Computed values

1. rhombohedral Al$_{3}$As$_{6}$Ga$_{2}$In (R3, No. 146): r²SCAN volume per atom 23.7 A^3/atom
2. L12 Pt$_{3}$Ti (Pm-3m, No. 221), uniaxially strained by -2% along [110]: r²SCAN volume per atom 15.0 A^3/atom [experiment: unstrained Pt3Ti (Pm-3m): volume = 14.80 Å³/atom (diffraction)]
3. Al2SeSCl2 (Pm): r2SCAN+D3(BJ) volume per atom 24.4 A^3/atom
4. monoclinic ordered W$_{0.25}$Mo$_{0.75}$N (C2/m, No. 12), uniaxially strained by -2% along [001]: SevenNet-0 (machine-learned potential) volume per atom 10.2 A^3/atom
5. tetragonal AlGaN$_{4}$Sc$_{2}$ (I-4, No. 82), uniaxially strained by -3% along [110]: GGA-PBEsol volume per atom 12.4 A^3/atom
6. tetragonal Fe$_{2}$Nb$_{3}$Ni (I4/mmm, No. 139): r²SCAN (remark: doubtful) volume per atom 14.6 A^3/atom
7. spinel Ga$_{2}$O$_{4}$Zn (Fd-3m, No. 227), uniaxially strained by -0.8% along [001]: vdW-DF3-opt1 volume per atom 10.4 A^3/atom
8. tetragonal N$_{4}$Ti$_{3}$V$_{8}$Zr (I4mm, No. 107): GFN1-xTB (tight binding) volume per atom 11.0 A^3/atom
9. rhombohedral Cd$_{2}$Pb$_{3}$S$_{3}$Te$_{2}$ (R3m, No. 160), uniaxially strained by -1.5% along [1-100]: r²SCAN volume per atom 26.9 A^3/atom
10. AlB2-type HfB2 (P6/mmm), +1% uniaxial strain along [0001]: GGA-PBEsol volume per atom 9.8 A^3/atom [experiment: unstrained HfB2 (P6/mmm): volume = 9.90 Å³/atom (diffraction)]
11. Pt5Ni4Co (P4/mmm): GGA-PBEsol volume per atom 12.8 A^3/atom
12. corundum-type O$_{3}$V$_{2}$: mBEEF volume per atom 10.1 A^3/atom [experiment: volume = 9.86 Å³/atom (diffraction)]
13. monoclinic In$_{4}$PbPd$_{6}$Sn (C2/m, No. 12), -0.5% (100) biaxial strain: r²SCAN volume per atom 18.1 A^3/atom
14. triclinic CaGa$_{2}$P$_{4}$Sr$_{2}$ (P1, No. 1), uniaxially strained by +1% along [100]: r²SCAN volume per atom 24.2 A^3/atom
15. CsCl-type InSe (Pm-3m, No. 221): GGA-PBEsol volume per atom 22.5 A^3/atom
16. monoclinic BiPSr$_{2}$Zn (P2$_{1}$/m, No. 11): r²SCAN volume per atom 31.1 A^3/atom